First-principles data

1. monoclinic magnesium metaborate (MgB2O4) (space group C2/c, No. 15): G0W0 with the Bethe-Salpeter equation (from r2SCAN) (remark: estimated for the indirect exciton, with the direct one at 9.93 eV) calculated optical gap by G0W0 and the Bethe-Salpeter equation 9.68 eV
2. hexagonal Na3Ba3GaAs4 (space group P6_3mc, No. 186): G0W0 with the Wannier-Mott model (from r2SCAN) (remark: with the binding by the Wannier-Mott model) calculated optical gap by G0W0 and the Bethe-Salpeter equation 1.19 eV, energy of the lowest direct exciton by G0W0 and the Bethe-Salpeter equation 1.19 eV
3. orthorhombic SrCdHf2O6 (space group Cmcm, No. 63): G0W0 with the Bethe-Salpeter equation (from r2SCAN) calculated optical gap by G0W0 and the Bethe-Salpeter equation 4.81 eV, energy of the lowest direct exciton by G0W0 and the Bethe-Salpeter equation 4.81 eV, calculated binding energy of the exciton that the optical gap counts 0.30 eV
4. tetragonal MgAl2Te4 (space group I-4, No. 82): G0W0 with the Wannier-Mott model (from r2SCAN) (remark: with the binding by the Wannier-Mott model) calculated optical gap by G0W0 and the Bethe-Salpeter equation 3.46 eV, energy of the lowest direct exciton by G0W0 and the Bethe-Salpeter equation 3.46 eV
5. tetragonal ZnInGaS4 (space group I-4, No. 82): G0W0 with the Wannier-Mott model (from r2SCAN) (remark: with the binding by the Wannier-Mott model) calculated optical gap by G0W0 and the Bethe-Salpeter equation 3.33 eV, energy of the lowest direct exciton by G0W0 and the Bethe-Salpeter equation 3.33 eV
6. hexagonal silver aluminate (AgAlO2) (space group P6_3/mmc, No. 194): G0W0 with the Bethe-Salpeter equation (from r2SCAN) (remark: estimated for the indirect exciton, with the direct one at 3.67 eV) calculated optical gap by G0W0 and the Bethe-Salpeter equation 2.52 eV; vs experiment: AgAlO2 (Pna21): band gap = 2.8 eV (powder)
7. trigonal strontium borophosphate (SrBPO5) (space group P3_1, No. 144): G0W0 with the Bethe-Salpeter equation (from r2SCAN) calculated optical gap by G0W0 and the Bethe-Salpeter equation 8.30 eV, energy of the lowest direct exciton by G0W0 and the Bethe-Salpeter equation 8.30 eV, calculated binding energy of the exciton that the optical gap counts 0.76 eV
8. TiP2S6 (space group Fdd2): G0W0 with the Bethe-Salpeter equation (from r2SCAN) calculated optical gap by G0W0 and the Bethe-Salpeter equation 2.03 eV, energy of the lowest direct exciton by G0W0 and the Bethe-Salpeter equation 2.05 eV, calculated binding energy of the exciton that the optical gap counts 0.59 eV
9. tetragonal silica (SiO2) (space group I-42d, No. 122): G0W0 with the Bethe-Salpeter equation (from r2SCAN) calculated optical gap by G0W0 and the Bethe-Salpeter equation 8.51 eV, energy of the lowest direct exciton by G0W0 and the Bethe-Salpeter equation 8.51 eV, calculated binding energy of the exciton that the optical gap counts 1.31 eV; vs experiment: SiO2 (amorphous, fused silica): band gap = 9.0 eV (298 K)
10. orthorhombic BeB2O4 (space group Pna2_1, No. 33): G0W0 with the Bethe-Salpeter equation (from r2SCAN) (remark: estimated for the indirect exciton, with the direct one at 10.73 eV) calculated optical gap by G0W0 and the Bethe-Salpeter equation 10.63 eV